We ran HSE06 on Ag4Cl2IBr in Aem2 and found that its average volume per atom is 30.5 Å3/atom.
We ran PBEsol+D3(BJ)+U on SrZnGe2O6 in R-3 and found that its average volume per atom is 12.8 Å3/atom.
When Pt5Al3 in Pbam is calculated with PBEsol, the average volume per atom is 14.4 Å3/atom.
When Cd2SnSe3 in P-3m1 is calculated with r2SCAN, the average volume per atom is 24.4 Å3/atom.
We ran r2SCAN+rVV10 on Y2CoPt3Si4 in P-4m2 and found that its average volume per atom is 16.5 Å3/atom.
We ran r2SCAN on UPt2Si2 in P4/nmm and found that its average volume per atom is 17.4 Å3/atom. As measured, UPt2Si2 (P4/nmm) has a volume of 17.07 Å³/atom (diffraction).
When GdAu2Pb in Fm-3m is calculated with HSE06, the average volume per atom is 22.8 Å3/atom.
When Fe6AlGe in P-6m2 (spins alternating (0001) planes) is calculated with optPBE-vdW, the average volume per atom is 11.8 Å3/atom.
We ran rev-vdW-DF2 on PdAg in Pmmn and found that its average volume per atom is 16.3 Å3/atom.
We ran r2SCAN on Zr6GaSi in P-6m2 and found that its average volume per atom is 20.3 Å3/atom.
When ScIn2AlGaN5 in Cm is calculated with PBEsol, the average volume per atom is 13.2 Å3/atom.
When K2ZrTaS6 in Fm-3m is calculated with LDA, the average volume per atom is 23.0 Å3/atom.